First-principles data

Calculations on the scandium niobium oxide ScNbO4 (No. 36) (under biaxial strain of +2.4% in the (001) plane) with HSE06 (remark: without LO-TO splitting) yield a highest optical phonon frequency at Γ of 970 cm⁻¹.
With optPBE-vdW, we obtain for Pt3Al (I4/mcm) a ΔHf of -0.69 eV atom⁻¹. As measured, Pt3Al (P4/mbm) has a formation enthalpy of -280 kJ/mol, or -0.7255 eV/atom (quoted from the de Boer 1988 and Pretorius 1991 compilations).